formula	symmetry	system	theory	result	experiment
SnGe3S4	Pm	-	LDA	calculated energy gap 0.57 eV	Ge0.75Sn0.25S (Pnma): band gap 1.4 eV (nanostructure, diffuse reflectance)
strontium cobalt manganese oxide (Sr2CoMnO5)	P4/mmm	+2.4% uniaxial strain along [001]	MACE-MPA-0 (machine-learned potential)	V/N 13.3 Å³/atom	-